Computed values

We ran PET-MAD-S 1.6 (machine-learned potential) on GeSi2C2Sn (space group I-4m2) and found that its average volume per atom is 15.3 Å³ per atom.
We ran rev-vdW-DF2 on GaS (space group R-3m) (+1% biaxial strain in the (10-10) plane) and found that its electron effective mass m* is 0.19 m₀.
When LaAu₄In₂ (space group #139) is calculated with r2SCAN, the density is 12.95 g/cm³, the average nearest-neighbor distance ⟨d_NN⟩ is 2.865 Å, the cell parameter a is 7.192 Å, the lattice parameter c is 5.734 Å and the mean La-site bond distance (CN = 4) is 3.103 Å.
When Zr₅CdPb₃ (space group #193) (ε_biax = -0.5% in the (0001) plane) is calculated with PBEsol, the average volume per atom is 21.8 Å³ per atom.
We ran r2SCAN on Ge₁₀Sn₃SiC₂ (space group #8) and found that its minimum first-shell distance around Si is 2.029 Å and its longest Si bond length in the first coordination shell is 2.029 Å.
We ran HSE06 on Ta₂Al₃Ti₂ (space group #166) (remark: without LO-TO splitting) and found that its top zone-centre optical mode is 326 cm^-1.
When Fe6GaGe (space group P4/mmm) (-1.5% biaxial strain in the (001) plane) is calculated with PBEsol, the magnetic moment is 1.66 Bohr magnetons per atom.
We ran PBEsol on copper dialuminide (space group #139) and found that its average volume per atom is 14.3 Å³ per atom. When CuAl2 (I4/mcm) is measured, the volume is 14.96 Å³/atom (diffraction).
When LiScTaCoCu2Al3 (space group Pm) (+1.6% biaxial strain in the (001) plane) is calculated with TASK, the average DOS within approximately ±0.2 eV of the Fermi level is 0.599 states/eV per atom.
When tetragonal potassium niobate (ε_biax = -1% in the (110) plane) is calculated with HSE06, the ε_⊥ (normal to the (110) plane) is 0.635 %.
We ran PBEsol on LiTiPb2O6 (space group I4/m) and found that its ΔH_f is -1.61 eV/atom.
We ran HSE06+D3 on AuGaSe₂ (space group #72) and found that its calculated bandgap is 1.57 eV.
We ran r2SCAN on Mg₆Te₅Se (space group #12) (remark: doubtful) and found that its hole effective mass m_h* harmonically averaged over directions is 0.350 m₀.
We ran PBEsol+SOC on BaScIrO6 (space group P312) and found that its calculated bandgap is 0.00 eV.
We ran OFR2 on CoPt₂Pd₃ (space group #155) and found that its calculated bandgap is 0.00 eV.
We ran r2SCAN on Mo₃RuCN (space group #44) (under uniaxial strain of +0.5% in the [100] direction) and found that its longest Ru bond length in the first coordination shell is 2.146 Å and its average Poisson strain is -0.136 %.
When B₇N₄P₃ (space group #119) (under uniaxial strain of +3% in the [100] direction) is calculated with GFN1-xTB (tight binding), the average volume per atom is 8.4 Å³ per atom.
We ran PBEsol on Sc₃IrZn₂ (space group #123) and found that its ΔH_f is -0.60 eV/atom.
When Rh₃Co₄Ag (space group #8) is calculated with PET-OMat-S (machine-learned potential), the average volume per atom is 13.1 Å³ per atom.
We ran HSE12 on Na₄BaAs₂ (space group #166) ((10-10) biaxial strain, ε_∥ = +3%, ε_⊥ = 0) and found that its calculated bandgap is 1.19 eV.
When Ca₃Y (space group #65) (P = 6 GPa) is calculated with WC, the average DOS within approximately ±0.2 eV of the Fermi level is 1.445 states/eV per atom and the ⟨v_F⟩ is 1.662 10⁵ m/s.
When Pt3CoGe4 (space group Pm) is calculated with PBEsol, the bulk elastic modulus is 172 GPa.
When MgLi₂SiS₂Se₂ (space group #6) (Pm site ordering, fraction of unlike pairs = 50%) is calculated with HSE06, the calculated bandgap is 3.58 eV.
When La3Pt2Ge2 (space group Immm) is calculated with PBEsol, the average volume per atom is 24.5 Å³ per atom.